Simulation summary

[PBEsol] rhombohedral Sr-Ni-Au-Ga compound SrNiAuGa in #160: volume = 21.1 Å³/atom
[HSE06] rhombohedral Mo2Si3C5 in #160, under uniaxial strain of -1% in the [0001] direction: volume = 11.2 Å³/atom
[vdW-DF-C09] Ag2Cu in I4/mcm: volume = 15.4 Å³/atom
[PBEsol] WNi4 in I4/m, -2.4% uniaxial strain along [110]: volume = 11.2 Å³/atom; vs measured: unstrained WNi4 (I4/m): volume 11.67 Å³/atom (diffraction)
[HSE06] cubic Fe-Ga compound FeGa2 in #225 (remark: not the ground state; doubtful): volume = 14.8 Å³/atom
[r2SCAN+rVV10] Cd5SeTe4 in I-4: volume = 33.3 Å³/atom
[r2SCAN] tetragonal BeZnGe2As4 in #82, under uniaxial strain of +0.5% in the [110] direction: volume = 21.2 Å³/atom
[rVV10] rhombohedral Hf2InN (hafnium indium nitride) in #166: volume = 17.3 Å³/atom